Calculated properties

triclinic TaAl₂Dy₄LiO₁₂ in P-1, triclinic by r2SCAN+rVV10 -> enthalpy of formation -3.6 eV per atom
SrAuIn6 in P4/mmm by r2SCAN -> enthalpy of formation -0.4 eV per atom
BaSr7Ac8Ga8Ti8O48 in F-43m, no spin by PBE0 -> enthalpy of formation -3.1 eV per atom
tetragonal GaBi₂S₄ in P-4m2, tetragonal by r2SCAN+rVV10 -> enthalpy of formation -0.4 eV per atom
orthorhombic ZnCuTlI₄ in I222, orthorhombic by r2SCAN -> enthalpy of formation -0.6 eV per atom
hexagonal NaCs₂As₃O₉ in P6₃/m, hexagonal by r2SCAN -> enthalpy of formation -1.6 eV per atom
triclinic Cd₂Si₃Se₇S in P1, triclinic by r2SCAN -> enthalpy of formation -0.6 eV per atom
rhombohedral Mn₃Ni₂Mg₃O₈ in R-3m, rhombohedral by r2SCAN+U -> enthalpy of formation -2.2 eV per atom
cubic HfScBa₂O₆ in Fm-3m, cubic by r2SCAN -> enthalpy of formation -3.4 eV per atom
orthorhombic HgAgRbTe₂ in Pnma, orthorhombic by HSE06+D3 -> enthalpy of formation -0.6 eV per atom
orthorhombic FeGdO₃ by r2SCAN -> enthalpy of formation -2.8 eV per atom [observed: formation enthalpy = -1360 kJ/mol (298.15 K, solid-state electrochemical cells and DSC)]
AlSi7C7N in R3m by HSE06 -> enthalpy of formation -0.3 eV per atom
tetragonal ordered ScGe₀.₅Si₀.₅O in P-4m2, tetragonal by r2SCAN -> enthalpy of formation -2.2 eV per atom
InSiSe3 in C2/m by r2SCAN+rVV10 -> enthalpy of formation -0.6 eV per atom
monoclinic ordered CsHg₀.₇₅Zn₀.₂₅GaTe₃ in C2/c, monoclinic by r2SCAN+rVV10 -> enthalpy of formation -0.7 eV per atom
trigonal Al₃CuNi in P-3m1, trigonal by r2SCAN -> enthalpy of formation -0.5 eV per atom
tetragonal Cu₂S in P4₃2₁2, tetragonal by HSE06 -> enthalpy of formation -0.3 eV per atom [observed: Cu2S (P21/c): formation enthalpy = -19 kcal/mol (crystalline, from alpha sulfur)]
monoclinic Hf₆RbCsO₁₃ in Cm, monoclinic by r2SCAN -> enthalpy of formation -3.5 eV per atom
rhombohedral Sc₂CS in R-3m, rhombohedral by r2SCAN -> enthalpy of formation -1.5 eV per atom
tetragonal MoWFeSr₃O₉ in P4mm, tetragonal by r2SCAN -> enthalpy of formation -2.6 eV per atom
trigonal Rh₃BiS₆ in P-31c, trigonal by r2SCAN+rVV10 -> enthalpy of formation -0.5 eV per atom
orthorhombic Sr₃GeO in Pnma, orthorhombic by r2SCAN -> enthalpy of formation -1.6 eV per atom
Zn5In18AlO5N19 in Pm by r2SCAN+rVV10 -> enthalpy of formation -0.5 eV per atom
Cs2Hg3Se4 in Ibam by r2SCAN+rVV10 -> enthalpy of formation -0.8 eV per atom
tetragonal NaN₃ in I4/mcm, tetragonal by r2SCAN -> enthalpy of formation -0.1 eV per atom [observed: NaN3 (R-3m): formation enthalpy = 21.71 kJ/mol (298 K)]
tetragonal Bi₄TaO₁₆As₃ in P-4, tetragonal by r2SCAN+rVV10 -> enthalpy of formation -1.7 eV per atom
tetragonal Sc₂Ba₃O₆ in I4/mmm, tetragonal by r2SCAN -> enthalpy of formation -3.3 eV per atom
hexagonal NbSn₂Se₂ in P6₃/mmc, hexagonal by rev-vdW-DF2 -> enthalpy of formation -0.5 eV per atom
orthorhombic MnMgB₄ in Pbam, orthorhombic by HSE06 -> enthalpy of formation -0.1 eV per atom
HfTa11C6 in P-3m1 by r2SCAN -> enthalpy of formation -0.7 eV per atom
hexagonal ReWSi₂ in P-6m2, hexagonal by r2SCAN -> enthalpy of formation -0.1 eV per atom
hexagonal Nb₃YO₆ in P-62m, hexagonal by HSE06 -> enthalpy of formation -2.9 eV per atom